{"formula": "Na3VB6O13", "sg": "P212121", "xc": "GGA-PBE", "remark": "it relaxed far from the starting structure", "volume [Å^3/atom]": 11.3, "experiment": "volume = 10.77 Å³/atom (273 K, diffraction)"}
{"formula": "Ba3Dy2P4S16", "sg": "Pbcn", "xc": "B3LYP", "heat of formation [eV per atom]": -1.34}
{"formula": "α-CdSO4", "sg": "Pmn21", "xc": "MS2", "unit-cell edge length a [Å]": 6.556, "b lattice parameter [Å]": 4.724, "cell length c [Å]": 4.754, "experiment": "a = 6.558, b = 4.698, c = 4.719 Å (diffraction, on the paper's own axes)"}
{"formula": "wurtzite-derived BeSiN2", "xc": "OFR2", "elastic tensor component C33 [GPa]": 513, "elastic tensor component C44 [GPa]": 154, "elastic tensor component C66 [GPa]": 182}
{"formula": "thallium tantalum sulfide TlTaS3", "sg": "Pnma", "case": "on the r2SCAN structure", "xc": "an optimally tuned hybrid with spin-orbit coupling", "calculated smallest direct gap [eV]": 1.18, "experiment": "optical gap = 0.78 eV (at an unstated temperature)"}
{"formula": "villiaumite (NaF)", "xc": "HSEsol", "calculated band gap [eV]": 8.57, "experiment": "band gap = 11.5 eV (approximate)"}
{"formula": "normal spinel ZnFe2O4", "xc": "r²SCAN", "remark": "without LO-TO splitting", "maximum zone-center phonon frequency (no LO-TO splitting) [cm⁻¹]": 651, "experiment": "highest zone-centre phonon = 647 cm⁻¹ (spinel, 300 K, Raman spectroscopy)"}
{"formula": "zinc cobalt oxide ZnCo2O4", "sg": "Fd-3m", "xc": "HSE", "calculated smallest direct gap [eV]": 4.06, "experiment": "ZnCo2O4 (Fd-3m): optical gap = 2.26 eV (film, optical transmission)"}
{"formula": "CaZnOS", "sg": "P63mc", "case": "on the r2SCAN structure", "xc": "PBE0", "calculated band gap [eV]": 4.73, "experiment": "band gap = 3.7 eV (hexagonal)"}
{"formula": "MnP-type NiSi", "sg": "Pnma", "xc": "revPBE", "bulk modulus B0 [GPa]": 160, "experiment": "bulk modulus = 165 GPa (powder, 300 K, synchrotron X-ray diffraction in a diamond anvil cell)"}
{"formula": "α-WC", "xc": "r2SCAN-L", "heat of formation [eV per atom]": -0.15, "experiment": "formation enthalpy = -40.1 kJ/mol (at 298 K, by combustion calorimetry)"}
{"formula": "Na5Al3F14", "sg": "P4/mnc", "xc": "HSE", "heat of formation [eV per atom]": -3.38, "experiment": "formation enthalpy = -7580 kJ/mol (298 K, thermochemical tables)"}
{"formula": "monoclinic GaTe", "sg": "C2/m", "xc": "r2SCANh", "calculated band gap [eV]": 1.99, "experiment": "band gap = 1.66 eV (monoclinic layered, photoluminescence)"}
{"formula": "cubic AlP", "case": "on the r2SCAN+D4 structure", "xc": "r²SCAN", "optical dielectric constant": 7.32, "experiment": "electronic permittivity = 7.54"}
{"formula": "barium manganese oxide BaMnO3", "sg": "P63mc", "xc": "rev-vdW-DF2", "remark": "in its own antiferromagnetic order", "net spin moment [μB/atom]": 0.00}
{"formula": "indium bromide InBr", "sg": "Cmcm", "xc": "HSE", "unit-cell edge length a [Å]": 4.578, "b lattice parameter [Å]": 12.613, "cell length c [Å]": 4.676, "experiment": "a = 4.46, b = 12.39, c = 4.73 Å (diffraction, on the paper's own axes)"}
{"formula": "wurtz-kesterite Li2ZnSnSe4", "xc": "HSEsol", "unit-cell edge length a [Å]": 6.667, "b lattice parameter [Å]": 7.005, "cell length c [Å]": 10.642, "angle between the a and c axes [degrees]": 128.73, "experiment": "a = 6.685, b = 7.03 Å (single crystal, 296 K, single-crystal X-ray diffraction, on the paper's own axes)"}
{"formula": "calcium tungsten oxide CaWO4", "sg": "I41/a", "case": "on the r2SCAN structure", "xc": "r2SCAN with independent particles and HSE06's gap, where absorption reaches 1 per μm", "calculated Eg,opt [eV]": 5.89}
{"formula": "CaSnO3", "sg": "Pnma", "xc": "r2SCAN+rVV10", "atomisation energy per atom [eV per atom]": 5.42}
{"formula": "Tl2Cd2(SO4)3", "sg": "P213", "xc": "r2SCAN+D4", "elastic tensor component C33 [GPa]": 64.7, "elastic tensor component C44 [GPa]": 21.0, "elastic tensor component C66 [GPa]": 21.0, "experiment": "C44 = 19.5 GPa (I (cubic), single crystal, Brillouin scattering)"}
{"formula": "pyrite-type PtSb2", "sg": "Pa-3", "xc": "r2SCAN+D3", "heat of formation [eV per atom]": -0.54, "experiment": "formation enthalpy = -159.6 kJ/mol (powder, high-temperature direct synthesis calorimetry)"}
{"formula": "Aurivillius-phase SrBi2Nb2O9", "sg": "Cmc21", "xc": "BLYP", "volume [Å^3/atom]": 15.2, "experiment": "volume = 13.53 Å³/atom (diffraction)"}
{"formula": "intermetallic Sc5Pb3", "sg": "P63/mcm", "xc": "revPBE", "heat of formation [eV per atom]": -0.45, "experiment": "formation enthalpy = -490.4 kJ/mol (high-temperature direct synthesis calorimetry)"}
{"formula": "niobium selenide NbSe3", "sg": "P21/m", "xc": "vdW-DF2", "net spin moment [μB/atom]": 0.00}
{"formula": "gallium nitride GaN", "xc": "vdW-DF3-opt2", "polycrystalline shear modulus G [GPa]": 106, "polycrystalline elastic modulus E [GPa]": 265, "Poisson's ratio (polycrystalline average)": 0.254, "elastic tensor component C11 [GPa]": 334, "elastic tensor component C12 [GPa]": 120, "elastic tensor component C13 [GPa]": 84.4, "experiment": "shear modulus = 123 GPa (isotropic average of measured elastic constants), Young's modulus = 295 GPa (nanoindentation), Poisson's ratio = 0.18 (single crystal, 298 K), C11 = 390 GPa (298 K), C12 = 145 GPa (wurtzite), C13 = 110 GPa (wurtzite, 298 K)"}
{"formula": "natisite-type Li2TiGeO5", "case": "on the r2SCAN structure", "xc": "r2SCAN with independent particles and r2SCAN's gap, at 589 nm", "refractive index": 1.98, "Δn": 0.0979}
{"formula": "SmPO4", "sg": "P21/c", "xc": "B3LYP", "heat of formation [eV per atom]": -3.22, "experiment": "formation enthalpy = -1966 kJ/mol (monazite, powder, 298.15 K, high temperature drop solution calorimetry)"}
{"formula": "anatase TiO2", "sg": "I41/amd", "xc": "PBE0", "remark": "the highest polar mode's", "TO phonon frequency at Γ [cm⁻¹]": 425}
{"formula": "K2EuSiSe5", "sg": "P21/c", "xc": "r2SCANh", "calculated band gap [eV]": 1.48, "experiment": "band gap = 2.0 eV (monoclinic)"}
{"formula": "rock-salt LaN", "sg": "Fm-3m", "xc": "r2SCAN0", "calculated band gap [eV]": 1.63}
{"formula": "scheelite-type BaWO4", "sg": "I41/a", "xc": "MS2", "volume [Å^3/atom]": 16.8}
{"formula": "Heusler Ni2NbGa", "sg": "Fm-3m", "xc": "revPBE+D3", "unit-cell edge length a [Å]": 5.891, "experiment": "a = 5.956 Å (experimental value quoted from Waki et al.)"}